Simulation summary

- HfZr3Si8 in C222, on the lattice of HfTi3Si8: DFT (PBE) density of states within about 0.4 eV of the Fermi level 0.313 states/eV per atom
- cubic HfO2 in Fm-3m: r2SCAN+rVV10 bulk modulus 283 GPa [observed: HfO2 (PbCl2 type, Pnma): bulk modulus = 340 GPa]
- Mo2Ru3 in P-3m1: PW91 density of states within about 0.2 eV of the Fermi level 1.008 states/eV per atom
- wurtzite AlSb in P63mc, -2.25% biaxial strain in the (10-10) plane, other dimensions held: DFT (PBEsol) energy relative to the unstrained cell 12.81 meV/atom, mean in-plane stress, positive in tension -3.212 GPa
- HfSnS4 in P3m1, +0.75% shear strain between [1-100] and [11-20]: r2SCAN+D3(BJ) energy relative to the unstrained cell 0.249 meV/atom, shear stress 0.420 GPa
- Sr2RuTaO6 in P4/mmm, +0.8% biaxial strain in the (001) plane: SCAN net magnetic moment 0.1 μB per atom
- lithium metathioborate in I-42d: PET-OMat-S+D3(BJ) (machine-learned potential) elastic constant C44 55.42 GPa, Poisson's ratio (Hill average) 0.286, longitudinal speed of sound in a polycrystal 7.212 km/s, transverse speed of sound in a polycrystal 3.946 km/s, elastic Debye temperature 540.5 K
- orthorhombic tridymite (silicon dioxide) in C222_1, +1% biaxial strain in the (001) plane: HSE06@PBE calculated smallest direct gap 7.380 eV [observed: unstrained SiO2 (P42/mnm): optical gap = 8.75 eV (single crystal, 290 K, optical absorption threshold)]
- tetragonal perovskite potassium niobium oxide, +2.4% uniaxial strain along [100]: PBEsol+D3(BJ) calculated smallest direct gap 2.306 eV
- TiNbGe4 in F222: r2SCAN meta-GGA lattice constant a 5.025 Å, lattice constant b 8.684 Å, lattice constant c 8.812 Å, density 7.450 g/cm³, mean distance to the nearest neighbour 2.628 Å
- CsRbHfF6 in P3m1: GW (G0W0 from PBE) calculated smallest direct gap 10.72 eV
- elpasolite Cs2NaBiF6 in Fm-3m, on the lattice of Cs2NaYF6: DFT (PBE) (remark: doubtful) hole mass (harmonic mean over directions) 5.540 m_e
- Er2Ni2In in P4/mbm: DFT (PBE) volume 19 Å³ per atom
- HfTiSiGeTe8, two-dimensional crystal: revPBE (remark: doubtful: it includes the strain energy of another functional's geometry) formation energy -0.4 eV per atom
- Hf3TiO8 in P4/mmm: DFT (PBE) volume 11 Å³ per atom
- InGa2AlSb4 in R3m: DFT-LDA calculated band gap 0.0 eV